* CaZr3O [Cmcm]: phonons alone in r2SCAN, at 300 K r2SCAN electron mean free path at 300 K, including any spin-orbit correction 5.7 nm, phonon-limited electrical resistivity at 300 K 42.88 micro-ohm cm
* stannite-type CZGS: r2SCAN, from the elastic constants polycrystalline P-wave velocity VP 5.49 km s⁻¹, S-wave velocity VS of the polycrystalline aggregate 2.90 km s⁻¹, elastic Debye temperature 361 K [measured: Debye temperature = 340 K (polycrystal, from elastic constants, from ultrasonic pulse-echo speeds of sound)]
* monoclinic ZrVO4 [P2/c]: r2SCAN+U, with HSE06's ε∞ total (electronic + ionic) dielectric constant 25
* trigonal Ni2Ga3 [P-3m1]: r²SCAN modulus of rigidity 77 GPa, elastic modulus (E) 196 GPa
* orthorhombic AgCd2GaS4 [Pmn21]: AMSET without the carriers' screening of phonons (r2SCAN's bands fitted to HSE06's, with spin-orbit coupling) AMSET electron drift mobility at T = 600 K 79 cm²/(V s), n-type PF_max at 600 K calculated with AMSET 3.5 μW/(cm K²), AMSET-predicted Seebeck coefficient α at 600 K for 10¹⁹ cm⁻³ electron doping -183 uV/K, zT_max (n-type, 600 K, assumed κ_lat) 0.18, electron drift mobility along the second-best axis at T = 600 K from AMSET 76 cm²/(V s), Fröhlich scattering rate for electrons in the pristine material at 600 K 104.7 per ps
* Zr3C2N [P-3m1]: r²SCAN enthalpy of formation -1.4 eV per atom
* Au3SnP7 [P21/m]: HSE06 calculated electronic band gap 0.5 eV
* monoclinic BiWSbO6 [C2]: r²SCAN mean atomic volume 14 Å3/atom
* Sc2O2S [P63/mmc]: HSE06 calculated Eg (direct) 3.77 eV
* orthorhombic Ti3Zn2Al2(010) slab [Cmmm]: r²SCAN workfunction 4.6 eV
* monoclinic Na2ZnGeO4 [Pc]: r2SCAN+rVV10 (remark: without LO-TO splitting) ω_max(Γ) 780 cm⁻¹
* tetragonal MgZr2Ga2 [P4/mbm]: Meep, on r2SCAN wire grid polarizer contrast ratio at 248 nm 33.1 dB, pass-axis transmittance of the wire grid at 248 nm 45 %
* tetragonal ZnBeSe2 [I-42d]: r²SCAN electronic part of the relative permittivity at the r²SCAN level 5.99
* luzonite-type In3GaAs4 [P-43m]: Meep, on r2SCAN+rVV10 with the gap of HSE06 wire grid polarizer contrast ratio at 365 nm 23.7 dB, pass-axis transmittance of the wire grid at 365 nm 68 %
* rhombohedral Ta6C3N(10-14) slab [R3]: r²SCAN γ_surf 2.9 J/m2
* hexagonal gadolinium indate: Boltzmann equation in r2SCAN (remark: without scattering by spins) max-to-min anisotropy ratio of the phonon thermal conductivity at 300 K from r²SCAN BTE calculations 1.13, minimum principal component of κph(300 K) from the BTE at the r²SCAN level 11.59 W m-1 K-1, average lattice thermal conductivity at 300 K from the Boltzmann transport equation with r2SCAN 12.11 W m-1 K-1